Computed values

## ordered Mg0.5Zn0.5O in P3m1, no. 156, (0001) biaxial strain, ε = +1%
LDA results
mean atomic volume: 11.7 Å3/atom

## IrAl3 in R-3m, no. 166, -2.4% uniaxial strain parallel to [1-100]
PET-OMAD-S (machine-learned potential) results
E_strain: 4.429 meV atom⁻¹
stress along the uniaxial loading direction (positive for tension): -3.868 GPa

## 4H-SnS2, +1.6% (0001) biaxial strain, out-of-plane dimension fixed
PBE+D3(BJ) results
calculated E_gap: 0.99 eV
lab value: unstrained SnS2 (4-layer polytype, P63mc): band gap 2.22 eV (optical absorption)

## BP, isolated sheet
PBEsol results
remark: without LO-TO splitting
highest optical phonon frequency at Γ: 971 1/cm

## ordered ZrSe1.5S0.5, isolated sheet, biaxial in-plane strain ε = +3%
PBEsol results
electron effective mass: 0.45 m_e

## ZnGeN2 in P3m1, no. 156
PBEsol results
mean atomic volume: 11.5 Å3/atom
lab value: ZnGeN2 (Pna21): volume 11.40 Å³/atom (diffraction)

## YSiGeTaO8 in I-4m2, no. 119
SevenNet-0 (machine-learned potential) results
Voigt–Reuss–Hill shear modulus: 68.12 GPa
E_VRH: 181.7 GPa
C11: 320.3 GPa
C12: 63.96 GPa
C13: 120.2 GPa
C33: 420.1 GPa

## InAl4Sb5 in R3m
PET-OMAD-S (machine-learned potential) results
remark: without LO-TO splitting
highest optical phonon frequency at Γ: 325 1/cm

## CdI2-type PtSe2, (0001) biaxial strain, ε = -1%
rev-vdW-DF2 results
remark: without LO-TO splitting
highest optical phonon frequency at Γ: 219 1/cm

## Ga7P4As3 in Cm, no. 8
PET-OMAD-S (machine-learned potential) results
lowest zone-centre optic mode frequency (negative when imaginary): 61.90 1/cm

## CePrH4 in R-3m, no. 166
PBEsol results
DOS near E_F (about ±0.2 eV): 2.682 states/eV per atom
spin polarisation near the Fermi level: 83.73 %
maximum local spin moment: 1.998 μ_B

## YSc3Al2N6 in Cm, no. 8
PBE+D2 results
calculated smallest valence-to-conduction band gap at the same k-point: 0.751 eV

## Ti3CoSi8 in Pm-3m, no. 221
PET-OMat-S (machine-learned potential) results
ΔH_f: -0.14 eV atom⁻¹

## Ba2FeTaO6 in P4/mmm, no. 123, -3% (001) biaxial strain, out-of-plane dimension fixed
rev-vdW-DF2+U results
remark: not the ground state
total magnetic moment per atom: 0.50 μB/atom

## ordered Si2.5Ge0.5C2 in Cm, no. 8
PBE results
mean atomic volume: 12.1 Å3/atom

## t-Te
optB88-vdW results
C33: 62.76 GPa
C44: 30.41 GPa
polycrystalline Poisson's ratio ν (Hill average): 0.249
longitudinal wave velocity of the polycrystalline aggregate: 2.758 km s⁻¹
shear sound speed (polycrystalline): 1.594 km s⁻¹
Debye temperature derived from elastic moduli: 159.9 K
lab value: C33 70.8 GPa (single crystal), C44 31 GPa, Poisson's ratio 0.33 (hexagonal), longitudinal speed of sound 2610 m/s (hexagonal, 293 K), transverse speed of sound 1.41 km/s (polycrystal, 98% dense, ultrasonic pulse-echo), Debye temperature 153 K (low-temperature value)